N4PSc5 (C2/m, monoclinic), -1% uniaxial strain along [010] / PET-OMAD-S (machine-learned potential) / energy difference ΔE with respect to the unstrained lattice 0.981 meV per atom / axial stress under uniaxial loading (tensile positive) -2.478 GPa
ordered In0.5GaAl0.5O3 (R3, rhombohedral), -1.5% biaxial strain in the (0001) plane, other dimensions held / PBE / mean nearest-neighbour distance 1.933 Å / minimum first-shell distance around In 2.080 Å / distance from In to its farthest first-shell neighbor 2.278 Å
ordered NiGe0.25Si0.75 (Pm, monoclinic), -1.2% biaxial strain in the (001) plane / LDA / density of states within about 0.2 eV of the Fermi energy 0.290 states/eV per atom / energy difference ΔE with respect to the unstrained lattice 3.493 meV per atom / average in-plane normal stress (+ tensile, − compressive) -3.756 GPa
Sn4S5Se3 (P3m1), +2.4% biaxial strain in the (0001) plane, other dimensions held / HSE06@PBE / calculated lowest direct bandgap 1.650 eV; vs measured: unstrained SnS1.25Se0.75 (alloy, P-3m1): optical gap 1.71 eV (300 K, piezoreflectance)
InMg2N (Cmcm, orthorhombic) / PET-MAD-S 1.6 (machine-learned potential) / mean atomic volume 16.9 A^3/atom
B3N5Sc2 (R3m, rhombohedral) / PBEsol / mean atomic volume 8.8 A^3/atom
ordered Ga0.5Al0.5P0.5Sb0.5 (Pmm2, orthorhombic) / PBEsol / calculated band gap 0.17 eV
K2NiF4-type O4SnSr2 (I4/mmm, tetragonal), -0.75% biaxial strain in the (001) plane / HSE06@PBE / calculated band gap 4.24 eV; vs measured: unstrained O4SnSr2 (Cmce): optical gap 4.6 eV (roughly, at an unstated temperature, by optical absorption)
MoNbO5 (Amm2, orthorhombic), on the lattice of VMoO5 / PBEsol / spin polarization near the Fermi level 15.38 % / largest single-site spin moment (m_max) 0.387 Bohr magnetons
In2Ga2SeTe3 (Fmm2), +4.5% uniaxial strain along [010] / LAK / mean atomic volume 34.1 A^3/atom
Nb3WMo3 (R3m), +3% biaxial strain in the (0001) plane / PET-OMAD-S (machine-learned potential) / energy difference ΔE with respect to the unstrained lattice 29.96 meV per atom / average in-plane normal stress (+ tensile, − compressive) 9.329 GPa
Co2CrCuO4 (C2/m, monoclinic) / PBEsol / mean atomic volume 9.9 A^3/atom